DFT results

According to PET-OMAD-S (machine-learned potential), NbKH3 (Pm-3m, #221) (+2% equibiaxial strain in (111)) has a ΔE vs. the undeformed cell of 1.908 meV atom⁻¹ and a ⟨σ∥⟩ (tension positive) of 1.567 GPa.

According to revPBE, CaZrPd2Pb (Cmmm) (at 3 GPa) has an electronic density of states near the Fermi level (within about 0.2 eV) of 0.506 states/eV per atom.

At the GGA-PBEsol level, ordered Hf0.5Zr0.5O2 (Cmmm, #65) shows an enthalpy of formation of -3.48 eV/atom.

At the r2SCAN+rVV10 level, ordered ZrS1.25Te0.75 (Pm, #6) shows an electronic density of states near the Fermi level (within about 0.4 eV) of 0.139 states/eV per atom.

According to SevenNet-0 (machine-learned potential), trirutile Ta2MgO6 (8 GPa) has an average volume per atom of 11.2 Å³/atom. Measurements on Ta2MgO6 (P42/mnm) at ambient pressure find a volume of 11.38 Å³/atom (diffraction).

According to MACE-MPA-0 (machine-learned potential), Hf2ZrBa3O9 (P-3m1, #164) (remark: without LO-TO splitting) has a top zone-centre optical mode of 746 cm^-1.

According to LDA, GaCuSi (P4/nmm, #129) ((001) plane strained biaxially by -4.5%, remaining dimensions unchanged) has an electronic density of states near the Fermi level (within about 0.2 eV) of 0.240 states/eV per atom and a ⟨σ∥⟩ (tension positive) of -12.42 GPa.

At the GGA-PBEsol level, nickeline (NiAs) (P63/mmc, #194) shows an electronic density of states near the Fermi level (within about 0.2 eV) of 0.549 states/eV per atom, an average Fermi velocity of 5.812 10⁵ m/s, a direction-averaged Drude plasma frequency of 6.572 eV, an intraband plasma frequency ωp (E ∥ ab) of 6.538 eV, an intraband plasma frequency ωp (E ∥ c) of 6.638 eV and a product of resistivity and electron mean free path, averaged over directions of 8.030 10⁻¹⁶ Ω m².

According to GGA-PBEsol, AuLi2Sb (F-43m, #216) ([111] axis strained uniaxially by +0.8%) has an average volume per atom of 17.3 Å³/atom. When unstrained AuLi2Sb (F-43m) is measured, the volume is 16.71 Å³/atom (diffraction).

At the PET-MAD-S 1.6 (machine-learned potential) level, Al4SbP3 (P-43m) shows a bulk modulus B of 68 GPa.

According to r²SCAN, Lu8Te (P-62m, #189) has an electronic density of states near the Fermi level (within about 0.2 eV) of 0.835 states/eV per atom.

At the r2SCAN+D3(BJ)-ATM level, MoSSe (P-6m2, #187) shows a second-order elastic constant C33 of 43.80 GPa, a second-order elastic constant C44 of 14.18 GPa and a Poisson's ratio νH in the Hill approximation of 0.218.

According to r²SCAN, rock-salt TiC (Fm-3m, #225) has an average volume per atom of 10.2 Å³/atom. As measured, it has a volume of 10.13 Å³/atom (diffraction).

At the r2SCAN+rVV10 level, Re2W2Se7Te (Pm, #6) shows an electronic density of states near the Fermi level (within about 0.4 eV) of 0.154 states/eV per atom.

According to GGA-PBEsol, Ba3ZrTi2O9 (P4/mmm) (-1.5% biaxial strain in the (100) plane) has a ⟨σ∥⟩ (tension positive) of -5.845 GPa.

At the GGA-PBE level, CsCl-type ZnLa shows an electronic density of states near the Fermi level (within about 0.2 eV) of 1.066 states/eV per atom, an average Fermi velocity of 4.025 10⁵ m/s, a direction-averaged Drude plasma frequency of 4.699 eV and a product of resistivity and electron mean free path, averaged over directions of 11.63 10⁻¹⁶ Ω m².